Calculated properties

Compound, Symmetry, Case, Method, Remark, V/N [Å^3/atom], expt.
Hf4NbN5, R-3m, -, rev-vdW-DF2, -, 11, -
Ge2STe, P4/mmm, -, DFT (PBEsol), -, 23, -
SiO2, Fd-3m, -, DFT (PBE), -, 17, volume = 15.04 Å³/atom (diffraction)
MgMnTe2, P-3m1, -, PET-OMat-S (machine-learned potential), not the ground state, 26, -
Sr2BiNbS6, P4/mmm, -, DFT (PBE), -, 26, -
W2MoO9, P4/mmm, at 1.5 GPa, DFT (PBE), -, 14, -
Ga5ScN6, Cm, -, vdW-DF-C09, -, 12, -
HfTiSn2O8, P3m1, -, DFT (PBEsol), -, 28, -
Ga2InAlSb4, P3m1, -, DFT-LDA, -, 29, -
Ce2Ru3Pt3B4, P6/mmm, +0.75% uniaxial strain parallel to [0001], DFT (PBEsol), -, 13, -
SrFeO2, P4/mmm, +0.8% biaxial strain in the (001) plane, WC, -, 13, unstrained SrFeO2 (P4/mmm): volume = 13.84 Å³/atom (diffraction)
Cd3Mg4S4Se3, R3m, -1.2% (11-20) biaxial strain, PET-OMat-S (machine-learned potential), -, 26, -
NbPtNi, Imm2, -, RPBE, -, 15, -
Ga2Al2As3Bi, Pm, -, PET-OMat-S (machine-learned potential), -, 26, -
Sr3Ti2SnO9, P4/mmm, -, DFT (PBEsol), -, 12, -
NaFeO2, C2/m, -2% uniaxial strain parallel to [001], DFT (PBEsol), -, 10, unstrained NaFeO2 (Pna21): volume = 13.60 Å³/atom (diffraction)
NaLiH2, P4/mmm, +1% (001) biaxial strain, PET-OMAD-S+D3(BJ) (machine-learned potential), -, 10, -
HfZr3O8, P-4m2, -, DFT (PBE), -, 12, -
Ruddlesden-Popper Sr2TiO4, -, +0.75% (100) biaxial strain, DFT (PBEsol), -, 14, unstrained Sr2TiO4 (I4/mmm): volume = 13.58 Å³/atom (diffraction)
CdMnSeTe, R3m, +2% uniaxial strain parallel to [0001], DFT (PBEsol), not the ground state, 29, -
Mg2ZnO3, Immm, -, DFT (PBE), -, 10, -
PtNi3Ge2Si2, Pm, -, SevenNet-l3i5 (machine-learned potential), -, 14, -
InSbSeTe2, Cm, -, PBE+D3(BJ), -, 29, -
MnFeCo2, Imm2, -2.4% biaxial strain in the (001) plane, PET-OMat-S (machine-learned potential), -, 11, -